First-principles data

When tetragonal Ca2In3As3 [P4mm] (-0.5% uniaxial deformation along [110]) is calculated with SevenNet-l3i5 (machine-learned potential), the volume per atom is 26 Å³/atom. When orthorhombic ScGe2TaO6 [Amm2] is calculated with r2SCAN, the ΔEf is -2.5 eV/atom. When trigonal VRuSi [P31m] is calculated with PET-OMat-S (machine-learned potential) (remark: doubtful), the ΔEf is -0.5 eV/atom. When cubic SrGa3 [Pm-3m] is calculated with PBEsol, the Voigt–Reuss–Hill shear modulus is 32.73 GPa, the polycrystalline Young's modulus (Hill) is 79.14 GPa, the elastic modulus C11 is 81.23 GPa, the elastic modulus C12 is 27.37 GPa, the elastic modulus C44 is 37.28 GPa and the Hill-averaged Poisson ratio is 0.209. We ran TPSS on trigonal Al3B3N5P [P3m1] and found that its D(E) averaged from about 0.4 eV below to about 0.4 eV above EF is 0.062 states/eV per atom. When B2 LiAu is calculated with PBEsol, the D(E) averaged from about 0.2 eV below to about 0.2 eV above EF is 0.248 states/eV per atom. When C15 ZrV2 [Fd-3m] ((001) in-plane biaxial strain of +1.2%) is calculated with PBEsol (remark: without LO-TO splitting), the top zone-centre optical mode is 252 cm-1. When HfZr4CN4 [R3m] is calculated with PET-MAD-S 1.6 (machine-learned potential), the elastic modulus C44 is 168.0 GPa, the Hill-averaged Poisson ratio is 0.222, the polycrystalline longitudinal elastic wave velocity vl is 6.925 km/s, the polycrystalline shear wave velocity is 4.137 km/s and the Debye temperature ΘD from the average sound velocity is 591.1 K. When HfNb3O8 [Immm] (+3.6% biaxial strain in the (010) plane) is calculated with PBE, the D(E) averaged from about 0.4 eV below to about 0.4 eV above EF is 0.580 states/eV per atom, the E_strain is 45.95 meV/atom and the mean in-plane stress (negative in compression) is 15.87 GPa. We ran PBEsol on Cs2AgSbI6 [P4/mmm] and found that its volume per atom is 42 Å³/atom. When trigonal PdMnSbBi [P3m1] ((0001) in-plane biaxial strain of -0.75%) is calculated with PBEsol, the a-axis lattice constant is 4.148 Å, the c is 5.588 Å, the D_calc is 9.812 g/cm3, the nearest-neighbor distance averaged over all atoms is 2.733 Å, the shortest Pd–X distance (X in the first shell) is 2.700 Å and the largest Pd–ligand distance in the first coordination shell is 2.888 Å. We ran revPBE+D3 on β-BiI ((001) in-plane biaxial strain of +1.5%) and found that its calculated minimum vertical band gap is 0.621 eV. In the lab, BiI (C2/m) shows a band gap of 0.12 eV (at 316 K, by angle-resolved photoemission, on a single crystal). When rhombohedral GeSi4 [R3m] ((10-10) in-plane biaxial strain of +2%) is calculated with GFN1-xTB (tight binding) (remark: doubtful: the gap is so narrow that the bands may be inverted), the conduction-band effective mass is 0.37 mₑ. When Cd4Se3Te [R-3m] is calculated with PBE, the ΔEf is -0.4 eV/atom. When MgBrI [P3m1] (+1.6% uniaxial strain along [11-20]) is calculated with HSE06@PBE, the calculated minimum vertical band gap is 4.144 eV. When CSiO4 [Imm2] is calculated with MACE-MPA-0+D3(BJ) (machine-learned potential), the lowest optical-branch frequency at the BZ center (negative for an imaginary mode) is -176.0 cm-1. We ran MACE-MPA-0 (machine-learned potential) on rhombohedral TaNbP2 [R-3m] and found that its bulk modulus B0 is 172 GPa. When CsCl-type RbCl ((110)-plane biaxial strain: +2.4%, cell clamped out of plane) is calculated with PBEsol, the lowest optical-branch frequency at the BZ center (negative for an imaginary mode) is 77.89 cm-1, the ε∞ (isotropic average) is 2.684 and the long-wavelength index of refraction (isotropic average) is 1.638. In experiments on unstrained RbCl (phase not stated), the electronic permittivity is 2.19 (4 K). In experiments on unstrained RbCl (β, Fm-3m), the refractive index is 1.493 (at 589 nm). We ran r2SCAN on trigonal MgZn3S2Se2 [P3m1] and found that its volume per atom is 22 Å³/atom. When tetragonal MnCo7 [P4/mmm] ((001)-plane biaxial strain: +2.4%, cell clamped out of plane) is calculated with PBEsol (remark: doubtful), the largest atomic spin magnetic moment is 2.240 Bohr magnetons and the E_strain is 15.55 meV/atom. When trigonal Hg6SSe5 [P3m1] is calculated with PBEsol, the ΔEf is -0.2 eV/atom. We ran PET-OMat-S (machine-learned potential) on Hg4S2SeTe [P1] (P1 order with 50% unlike pairs) and found that its volume per atom is 30 Å³/atom. We ran PBEsol on tetragonal AlBa2NbO6 [P4/mmm] and found that its elastic modulus C33 is 247.2 GPa and its elastic modulus C44 is 121.2 GPa. We ran PBE on cubic Pb2ZrTiO6 [Fm-3m] and found that its hole eff. mass (directional harmonic avg.) is 0.451 mₑ. We ran PBEsol on wurtzite CdTe [P63mc] (+1.5% uniaxial strain along [1-100]) (remark: without LO-TO splitting) and found that its top zone-centre optical mode is 145 cm-1. As measured, unstrained CdTe (F-43m) has a highest zone-centre phonon of 141 cm⁻¹ (Raman scattering). When tetragonal PtPdNi2 [P4mm] is calculated with r2SCAN (remark: doubtful: it includes the strain energy of another functional's geometry), the ΔEf is 0.0 eV/atom. We ran LDA on trigonal Mg3SeTe2 [P3m1] (remark: without LO-TO splitting) and found that its top zone-centre optical mode is 309 cm-1. When Al5InP6 [P31m] is calculated with HSE06@PBE, the calculated minimum vertical band gap is 2.953 eV. When tetragonal HfSn2O6 [I4/mmm] is calculated with PBEsol, the bulk modulus B0 is 228 GPa. When NbMo3S8 [P-6m2] (+1.5% biaxial strain in the (0001) plane) is calculated with LDA (remark: doubtful), the D(E) averaged from about 0.4 eV below to about 0.4 eV above EF is 0.192 states/eV per atom. We ran GFN1-xTB (tight binding) on tetragonal Ge3Si [P-4m2] ((100)-plane biaxial strain: -3%, cell clamped out of plane) and found that its lowest optical-branch frequency at the BZ center (negative for an imaginary mode) is 49.94 cm-1. When orthorhombic Mn3O4 [Fdd2] (-2.4% uniaxial deformation along [001]) is calculated with PBEsol, the magnetic moment per atom is 0.0 μ_B/atom. In the lab, unstrained Mn3O4 (spinel) shows a saturation moment per atom of 0.264 μB.